Benchmark for β-AgVO3 (Cm)

### Highest zone-center phonon (calculated without LO-TO splitting)
| source | value | notes |
|---|---|---|
| DFT (r2SCAN) | 904 cm⁻¹ | calculated |
| hybrid DFT (HSE06) | 1004 cm⁻¹ | calculated |
| lab | 947 cm⁻¹ | powder, 295 K, Raman spectroscopy |